DFT results

Compound  Symmetry  System  measured  Functional  Remark  Volume [Å³ per atom]
orthorhombic BiLa$_{2}$Te  Cmme, no. 67  ε$_{biax}$ = +0.75% in the (001) plane  -  r2SCAN meta-GGA  -  35.9
monoclinic F$_{4}$KO$_{2}$OsRb  Cm, no. 8  4 GPa  -  r2SCAN meta-GGA  -  14.2
HfMnPd6  P4/mmm  -  -  r2SCAN meta-GGA  -  15.4
tetragonal CoFePd$_{6}$  P4/mmm, no. 123  ε$_{biax}$ = -1.5% in the (001) plane  -  r2SCAN meta-GGA  -  14.2
tetragonal BCr$_{2}$  -  ε$_{biax}$ = +1% in the (001) plane  unstrained BCr2 (I4/mcm): volume 9.67 Å³/atom (diffraction)  r2SCAN meta-GGA  -  9.3
CaGeAs2  I-42d  at 0.5 GPa  -  GGA-PBEsol  -  24.5
hexagonal Mg$_{4}$Nb$_{2}$Se$_{9}$  P6$_{3}$/m, no. 176  -  -  MACE-MPA-0+D3(BJ) (machine-learned potential)  -  23.3
β-Mn$_{2}$O$_{7}$V$_{2}$  -  ε$_{biax}$ = -1.6% in the (001) plane  unstrained Mn2O7V2 (C2/m): volume 12.85 Å³/atom (diffraction)  MN15  -  12.5
hexagonal Ag$_{3}$Cd  P6$_{3}$/mmc, no. 194  ε$_{biax}$ = -0.75% in the (0001) plane  -  CHGNet 0.3.0 (machine-learned potential)  -  18.6
BaSrCa2Te8  P422  -  -  r2SCAN meta-GGA  -  34.5
Ta3WB3  R3m  +1.5% uniaxial strain along [0001]  -  r2SCAN meta-GGA  -  13.0
Pd4CuAg  C2/m  -  -  r2SCAN meta-GGA  -  14.8
hexagonal BaSe$_{3}$Ti  -  under uniaxial strain of -2% in the [0001] direction  -  GGA-PBEsol  -  24.4
orthorhombic Ir$_{2}$NiOsTa$_{2}$Zn$_{2}$  C222, no. 21  10 GPa  -  GGA-PBEsol  -  13.8
rhombohedral In$_{2}$Pd$_{3}$Sn$_{3}$  R$\bar{3}$m, no. 166  -  -  r2SCAN meta-GGA  -  20.6
triclinic Ag$_{2}$GeS$_{3}$SeSr  P1, no. 1  -  -  HSE06 hybrid DFT  -  23.6
octafluoronaphthalene (C$_{10}$F$_{8}$)  -  0.5 GPa  C10F8 (P21/c) at ambient pressure: volume 11.76 Å³/atom (100 K, diffraction)  rVV10  -  11.6
triclinic C$_{4}$H$_{10}$Br$_{2}$CuN$_{10}$  P$\bar{1}$, no. 2  -  volume 11.06 Å³/atom (295 K, diffraction)  rVV10  -  10.8
hexagonal CdMgSe$_{2}$  P$\bar{6}$m2, no. 187  -  -  GGA-PBEsol  -  25.8
cubic BaCrF$_{6}$  Fm$\bar{3}$m, no. 225  parallel spins  BaCrF6 (R-3m): volume 13.83 Å³/atom (diffraction)  GGA-PBEsol  -  21.0
monoclinic Ge$_{2}$La$_{3}$Sn$_{4}$  C2/m, no. 12  -  -  HSE06 hybrid DFT  -  27.7
hexagonal BrI  P6$_{3}$/mmc, no. 194  -  -  r2SCAN+D3(BJ)  -  48.6
tetragonal PuRh$_{2}$Si$_{2}$  I4/mmm, no. 139  ε$_{biax}$ = +3% in the (100) plane  -  r2SCAN meta-GGA  not the ground state  17.1
monoclinic Hf$_{2}$N$_{2}$O  C2/m, no. 12  ε$_{biax}$ = +2% in the (001) plane  -  r2SCAN meta-GGA  -  12.0